First-principles data

| Formula | Symmetry | System | Theory | Remark | Result | experiment |
|---|---|---|---|---|---|---|
| ZrPbO$_{3}$ | Amm2 | - | r2SCAN meta-GGA | with spin-orbit coupling | formation energy with respect to competing phases 56 meV per atom | - |
| ZrAl$_{6}$Lu$_{17}$O$_{36}$ | P1 | - | HSE06 hybrid DFT | - | calculated energy band gap 1.29 eV | - |
| In$_{2}$CaAs$_{2}$ | P6$_{3}$/mmc | - | r2SCAN meta-GGA | - | calculated density 5.19 g/cm3; formation energy with respect to competing phases -55 meV per atom; atomisation energy per atom 3.30 eV/atom | - |
| diamond-cubic Ge | Fd-3m | - | r2SCAN, harmonic | - | lowest Γ-point optical phonon frequency (r2SCAN, negative if imaginary) 297 cm^-1; highest Γ-point phonon frequency without LO-TO splitting (r2SCAN) 297 cm^-1; lowest cell-doubling phonon frequency (r2SCAN, negative if imaginary) 64 cm^-1; phonon ω$_{min}$ (r2SCAN, negative if imaginary, else 0) 0 cm^-1; highest frequency in the r²SCAN phonon dispersion 297 cm^-1; average phonon frequency (r2SCAN) 191 cm^-1 | highest zone-centre phonon 301 cm⁻¹ (Raman spectroscopy) |
| La$_{5}$PS$_{4}$ | I4/mmm | - | r2SCAN+rVV10 | - | shear modulus G 45 GPa; elastic modulus 116 GPa | - |
| Sr3Ir | Cmcm | (010) surface | r2SCAN+rVV10 | - | surface energy σ 0.37 J/m^2 | - |
| Sb$_{14}$Te$_{13}$Se$_{8}$ | R$\bar{3}$ | - | r2SCAN+rVV10 | - | calculated density 6.15 g/cm3; formation energy with respect to competing phases 6 meV per atom; atomisation energy per atom 2.86 eV/atom | - |
| Th2S3-type Ti$_{2}$O$_{3}$ | - | - | HSEsol | - | volume per atom 8.7 Å^3/atom | Ti2O3 (R-3c): volume 10.53 Å³/atom (diffraction) |